ZnScSe₂ (zinc scandium selenide) in R-3m; HSE06; min. optical phonon freq. at Γ (imag. as negative) 66.38 cm^-1
Sc3In3AlN7 in R3m; LAK; effective mass of electrons 0.56 mₑ
tetradymite-type Sb₂SeTe₂; r²SCAN+rVV10; cell volume per atom 31.0 Å³ per atom; vs measured: volume = 30.32 Å³/atom (302 K, diffraction)
Y-Pd-Al compound YPd₂Al in P6₃/mmc, shear strain of +3.38% between the [11-20] and [1-100] directions; r2SCAN (remark: without LO-TO splitting); maximum zone-center phonon frequency (no LO-TO splitting) 300 cm^-1
Y-Zr-Sn compound YZrSn in P4/nmm; r2SCAN; density 6.285 g cm⁻³; avg. NN distance rNN 3.117 Å; unit cell dimension a 4.380 Å; unit cell dimension c 8.232 Å; average distance from the Sn site to its 9 nearest neighbors 3.140 Å
B20 NiSi; PET-OMAD-S (machine-learned potential); min. optical phonon freq. at Γ (imag. as negative) 118.2 cm^-1
Sr₂HgO₂Cl₂ in C2/m, +0.5% biaxial strain parallel to (001); HSE06+BSE; binding energy E_bind of the lowest momentum-direct exciton 1.405 eV; E_opt (first bright exciton) 4.577 eV; refractive index at λ = 589 nm from the Bethe–Salpeter equation 1.973
Cu₂TiCl₆ (copper titanium chloride) in R3; LDA (remark: doubtful); effective mass of electrons 3.29 mₑ
SbNO in P3₂; AK13; theoretical band gap 1.93 eV
Ti-Au-Ga compound Ti₃Au₂Ga in P4/mmm; optB88-vdW; density of states N(E) averaged over approximately EF ± 0.2 eV 1.095 states/eV per atom
CaIrO3-type MgSiO₃, shear strain of +3.38% between the [010] and [100] directions; HISS (remark: without LO-TO splitting); maximum zone-center phonon frequency (no LO-TO splitting) 869 cm^-1; vs measured: unstrained MgSiO3 (R-3): highest zone-centre phonon = 802 cm⁻¹ (powder, 293 K, Raman spectroscopy)
Be₂Hg₂SeS₃ in Pm; PBEsol; B0 72 GPa
LaLuP₂ (lanthanum lutetium phosphide) in R-3m; PET-OMAD-S (machine-learned potential); C44 53.49 GPa; isotropic Poisson ratio (VRH) 0.325; longitudinal sound velocity vl (polycrystalline) 4.118 km/s; aggregate shear-wave velocity VS 2.096 km/s; Debye temperature from elastic constants 244.0 K
α-PbO in P4/nmm; r²SCAN+rVV10; min. optical phonon freq. at Γ (imag. as negative) 86.15 cm^-1; average lattice thermal conductivity at 300 K 7.994 W/m-K; lattice thermal conductivity perpendicular to the c axis at 300 K 11.00 W/m-K; c-axis κ_lat at 300 K 1.979 W/m-K; average κL at 300 K (isotopically pure) 8.004 W/m-K; vs measured: PbO (phase not stated): thermal conductivity = 2.9 W/(m K) (polycrystal, 311 K), thermal conductivity = 2.77 W/(m K) (ceramic, 311 K, bulk density 7.98 g/cm3, not fully dense)
K₂CdSnO₄ (potassium cadmium tin oxide) in I-4; r²SCAN+D3(BJ)-ATM; min. optical phonon freq. at Γ (imag. as negative) 92.14 cm^-1; mean clamped-ion dielectric constant 3.285; directionally averaged long-wavelength refractive index 1.813; birefringence n∥ − n⊥ relative to the optic axis -0.031
Na₃TaS₄ (sodium tantalum sulfide) in I-42m; PBEsol; mean clamped-ion dielectric constant 3.481; directionally averaged long-wavelength refractive index 1.866; birefringence n∥ − n⊥ relative to the optic axis -0.015
Cd-Sn compound CdSn₃ in I4/mmm; r2SCAN; theoretical band gap 0.00 eV
Mg₂La₂Ag₃AuGa₂ in C2; PBEsol (remark: without LO-TO splitting); maximum zone-center phonon frequency (no LO-TO splitting) 248 cm^-1
CaMg₇SeSTe₆ in Pm; PBEsol; cell volume per atom 31.8 Å³ per atom
In2B2N2SbAs in Cm; vdW-DF-cx; density of states N(E) averaged over approximately EF ± 0.2 eV 0.103 states/eV per atom
TaW2MoAs4 in Pmm2; rev-vdW-DF2 (remark: doubtful: it includes the strain energy of another functional's geometry); formation energy per atom -0.04 eV atom⁻¹
Y-In-Al compound Y₄InAl in P-6m2; TM; density of states N(E) averaged over approximately EF ± 0.2 eV 1.327 states/eV per atom
Li₂GeF₆ in P-31m; PBEsol; formation energy per atom -2.74 eV atom⁻¹
Ta-Mo-W compound TaMoW₈ in P-1; PET-MAD-S 1.6 (machine-learned potential); min. optical phonon freq. at Γ (imag. as negative) 120.7 cm^-1
Ni-Au-Zn compound NiAu₂Zn in Pmmm; MACE-MPA-0 (machine-learned potential); B0 131 GPa
Mg₂MoO₅ (magnesium molybdenum oxide) in Cmcm; HSE06+BSE; binding energy E_bind of the lowest momentum-direct exciton 1.368 eV; E_opt (first bright exciton) 2.689 eV
InGa₄P₄Sb in R3m; PET-MAD-S 1.6 (machine-learned potential); formation energy per atom -0.39 eV atom⁻¹
Cs₂SnTeO₆ in R3; PBEsol; B0 31 GPa
cubic CdO2 in Pa-3, -3.6% biaxial strain in the (110) plane; r²SCAN+D3(BJ); static dielectric constant κ 9.0
γ′-Pt₃Al; LDA (remark: without LO-TO splitting); maximum zone-center phonon frequency (no LO-TO splitting) 225 cm^-1
Sr-Mg-Ga compound SrMgGa₂ in R3m; optB86b-vdW (remark: doubtful: it includes the strain energy of another functional's geometry); formation energy per atom -0.26 eV atom⁻¹
Cs₂TiSe₃ (cesium titanium selenide) in Cmcm; HSE06 (remark: without LO-TO splitting); maximum zone-center phonon frequency (no LO-TO splitting) 360 cm^-1